Calculations on anatase (titanium dioxide) (biaxial ε∥ = +3%, (001) plane) with DFT (r2SCAN) yield a cell volume per atom of 11.6 Å3/atom. Experiment gives unstrained TiO2 (I41/amd) a volume of 11.35 Å³/atom (298 K, diffraction).